CsNO3 (cesium nitrate) (R32) by HSE => E_form -1.00 eV atom⁻¹ [measured: CsNO3 (P31): formation enthalpy -506 kJ/mol (298 K)]
CdMgZn3S2Te3 (Cm) by r²SCAN => volume per atom 26.7 Å³ per atom
AlAg (P4mm) by r2SCAN+rVV10 => electronic DOS in a window of about ±0.2 eV centered on the Fermi energy 0.317 states/eV per atom
Al4SrBaS4Se4 (C222) by PBEsol+D3(BJ) => enthalpy of mixing ΔH_mix from the Cccm end members BaAl2S2Se2 and SrAl2S2Se2 3.085 meV/atom
W4Zn3CdO16 (P2), -1% (100) biaxial strain by r²SCAN => strain-induced change in total energy 1.597 meV/atom, mean in-plane stress σ∥ (positive = tensile) -2.325 GPa
Cu2AgI4 (P-42m), -2.4% (001) biaxial strain by HSE => strain-induced change in total energy 1.789 meV/atom, mean in-plane stress σ∥ (positive = tensile) -0.354 GPa
Sb2Se2Te (R-3m), uniaxially strained by -3% along [0001], zero transverse strain by HSE06+D3(BJ) => computed minimum direct band gap 0.395 eV
CdI2-type silicon disulfide, +1.5% (0001) biaxial strain by HSE06+D3 => unit cell dimension a 3.306 Å, lattice parameter c 5.938 Å, mass per unit volume 2.724 g cm⁻³, mean nearest-neighbour (NN) spacing 2.304 Å, shortest S nearest-neighbour distance 2.304 Å, largest S–ligand distance in the first coordination shell 2.304 Å [measured: unstrained SiS2 (orthorhombic, Ibam): density 2.02 g/cm³]
Zn2MgO3 (P3m1) by optB88-vdW => computed energy band gap 1.46 eV [measured: Zn2MgO3 (alloy, P63mc): band gap 3.99 eV (film, optical transmission)]
PbSiO4 (P2/c) by TASK => computed minimum direct band gap 1.798 eV
AlAgTeSe (Pm) by r²SCAN => mean separation ⟨d⟩ between tellurium and its 4 closest neighbors 2.702 Å, mean separation ⟨d⟩ between selenium and its 4 closest neighbors 2.570 Å
SnKAs (P3m1) by PET-MAD-S 1.6 (machine-learned potential) => K0 28 GPa